SbGaP₂ (P3m1)
functional: PBE+D3(BJ)
volume: 25.0 Å^3/atom

Nb₂W₅ (C2/m)
functional: r²SCAN
volume: 16.3 Å^3/atom

CaF2-type CoSi₂
functional: r²SCAN
volume: 12.5 Å^3/atom
expt.: volume = 12.87 Å³/atom (diffraction)

ordered GaP₀.₅Sb₀.₅ (R3m), (0001) in-plane biaxial strain of -2%
functional: LDA
volume: 22.9 Å^3/atom

NbMo3S8 (P-6m2), -0.75% uniaxial strain along [0001]
functional: LDA
volume: 17.0 Å^3/atom

SrCdSn₂O₆ (R3)
functional: MACE-MPA-0 (machine-learned potential)
volume: 14.4 Å^3/atom

WMoS3Se (P3m1), -3% uniaxial strain along [0001]
functional: PET-OMat-S+D3(BJ) (machine-learned potential)
volume: 17.6 Å^3/atom

ThSbTe (P4/nmm), +0.5% biaxial strain in the (001) plane
functional: PBEsol
volume: 29.1 Å^3/atom